Ba2TiPbO6 (No. 225) | SevenNet-l3i5 (machine-learned potential) | heat of formation: -2.4 eV atom⁻¹
TiO2 (No. 227), -2.25% biaxial strain in the (110) plane, other dimensions held | GFN1-xTB (tight binding) | theoretical lowest direct bandgap: 3.234 eV [experimental value: unstrained TiO2 (anatase, I41/amd): smallest direct gap 3.5 eV]
CaF2 (Pnma) | PET-MAD-S 1.6+D3(BJ) (machine-learned potential) | total energy relative to the CaF₂-type structure: 25.40 meV per atom
orthorhombic SiS2 (No. 72) | PBE+D3(BJ) (remark: without LO-TO splitting) | highest phonon wavenumber at q = 0 (without LO–TO splitting): 612 cm^-1 [experimental value: highest zone-centre phonon 630 cm⁻¹ (bulk chain structure of edge-sharing tetrahedra, Raman)]
TiN (No. 194) | GGA-PBEsol | average volume per atom: 10 Å^3/atom [experimental value: TiN (Fm-3m): volume 9.49 Å³/atom (diffraction)]
Sn2SbVO6 (Pmm2) | SCAN | total magnetic moment per atom: 0.1 μ_B/atom
PtPdGeSi (P21/m) | MACE-MPA-0 (machine-learned potential) | heat of formation: -0.5 eV atom⁻¹
Ag4PdNiSn2 (No. 115) | PET-OMat-S (machine-learned potential) (remark: doubtful: it relaxed to a cell whose proportions differ from the given one's by over 8%) | bulk modulus: 89 GPa
InGaSb2 (No. 156) | r²SCAN | heat of formation: -0.2 eV atom⁻¹
NbWS2Se2, two-dimensional structure, +0.8% biaxial strain in its plane | GGA-PBE | ⟨d_NN⟩: 2.479 Å | geometric thickness (center to center of the outermost atoms): 3.233 Å | shortest Se nearest-neighbour distance: 2.561 Å | first-shell Se bond distance (max.): 2.622 Å
WNbSb2 (No. 187) | rSCAN | near-Fermi-level density of states (DOS, window half-width ≈ 0.2 eV): 0.689 states/eV per atom | mean carrier speed at the Fermi energy: 3.457 10⁵ m/s
Si4C3Ge (No. 8) | GGA-PBE | near-Fermi-level density of states (DOS, window half-width ≈ 0.2 eV): 0.145 states/eV per atom
InAlPAs (No. 31) | PET-OMat-S (machine-learned potential) | average volume per atom: 25 Å^3/atom
Y2GeSiO7 (No. 8) | r²SCAN (remark: doubtful) | orientationally averaged effective hole mass (harmonic average): 3.040 m0
ScGe2SbSe5, two-dimensional structure, +3% biaxial strain in its plane | GGA-PBEsol | ⟨d_NN⟩: 2.760 Å | geometric thickness (center to center of the outermost atoms): 12.60 Å | shortest Se nearest-neighbour distance: 2.628 Å | first-shell Se bond distance (max.): 2.994 Å
GeHfO3 (No. 221) | vdW-DF-cx | bulk modulus: 180 GPa